DFT results

S3TaTl (space group No. 62) was studied in optB88-vdW, where its volume equals 24 Å³/atom. In the lab, it shows a volume of 22.97 Å³/atom (diffraction).
Within vdW-DF-cx, A15 IrTi3 is found to have a lattice constant a of 4.960 Å. In experiments on IrTi3 (Pm-3n), a = 5.01 Å (A15).